RaIr₂O₆ (P3̄1m)
functional: r2SCAN meta-GGA
volume per atom: 15.7 A^3/atom

zinc-blende GaSb (F-43m)
functional: r2SCAN meta-GGA
volume per atom: 28.8 A^3/atom

MnNi₇ (Fm3̄m)
functional: DFT (PBEsol)
volume per atom: 10.6 A^3/atom

Ag₂CdSiTe₂Se₂ (C2)
functional: HSE06+D3
volume per atom: 27.1 A^3/atom

ScTi2Al5 (I4/mmm)
functional: r2SCAN meta-GGA
volume per atom: 16.6 A^3/atom

MgSiSb₂ (I4̄2d)
functional: r²SCAN+rVV10
volume per atom: 29.9 A^3/atom

Mg₄TeO₇ (F4̄3m)
functional: HSE06 hybrid DFT
volume per atom: 13.1 A^3/atom

Hf₃SiO (Cmcm)
functional: r²SCAN+rVV10
volume per atom: 15.7 A^3/atom

disodium trititanate (Na₂Ti₃O₇) (P2₁/m)
functional: r²SCAN+rVV10
volume per atom: 11.9 A^3/atom
lab value: volume 12.16 Å³/atom (diffraction)

KPt₃Si (P4mm)
functional: r2SCAN meta-GGA
volume per atom: 18.5 A^3/atom

sulvanite-type copper tantalum selenide
functional: r²SCAN+rVV10
volume per atom: 22.1 A^3/atom

FeCoB₂ (Pmc2₁)
functional: r2SCAN meta-GGA
volume per atom: 7.8 A^3/atom

AgIr₇N₁₆ (P1)
functional: r2SCAN meta-GGA
volume per atom: 9.4 A^3/atom

CuMg₃V₁₆O₃₆ (P1)
functional: r²SCAN+U
volume per atom: 11.6 A^3/atom

La2PtO4 (Cmce)
functional: r2SCAN meta-GGA
volume per atom: 15.3 A^3/atom

HfAs (Fm3̄m)
functional: r2SCAN meta-GGA
volume per atom: 19.7 A^3/atom

Mn₂AlSi (I4/mmm)
functional: r2SCAN meta-GGA
volume per atom: 12.9 A^3/atom

PbZn₇(O₂)₈ (R3̄)
functional: r²SCANh
volume per atom: 10.3 A^3/atom

Sc₃MgCo₂ (P4/mmm)
functional: r2SCAN meta-GGA
volume per atom: 18.4 A^3/atom

UFeGa (P6̄2m)
functional: r2SCAN meta-GGA
volume per atom: 17.2 A^3/atom

ThCoSn (P6̄2m)
functional: r2SCAN meta-GGA
volume per atom: 21.0 A^3/atom

MgHf₃N₄ (Pm3̄m)
functional: r²SCAN+rVV10
volume per atom: 11.2 A^3/atom

Zn24V15O60(AsO4) (Cm)
functional: r2SCAN meta-GGA
volume per atom: 11.1 A^3/atom

In₂SnO₅ (Pnma)
functional: r2SCAN meta-GGA
volume per atom: 12.6 A^3/atom

MgGeBr₄ (R3̄m)
functional: HSE06+D3
volume per atom: 27.1 A^3/atom

SrGeTeO6 (P312)
functional: r²SCAN+rVV10
volume per atom: 13.3 A^3/atom
lab value: volume 13.34 Å³/atom (diffraction)

LuY₁₇Ir₆O₃₆ (P1)
functional: r²SCANh
volume per atom: 13.6 A^3/atom

barium metal (Ba) (Im3̄m)
functional: r²SCAN+rVV10
volume per atom: 62.7 A^3/atom
lab value: volume 62.50 Å³/atom (5 K, diffraction)

phi-AgIn2 (I4/mcm)
functional: r²SCAN+rVV10
volume per atom: 21.9 A^3/atom
lab value: volume 22.17 Å³/atom (diffraction)

Gd₇Ni₈SbO₁₆ (P1̄)
functional: r2SCAN meta-GGA
volume per atom: 16.0 A^3/atom

Ag₁₆TiSi₇S₂₄ (P1)
functional: r²SCANh
volume per atom: 21.7 A^3/atom

La3Te2S (P-3m1)
functional: r²SCAN+rVV10
volume per atom: 30.7 A^3/atom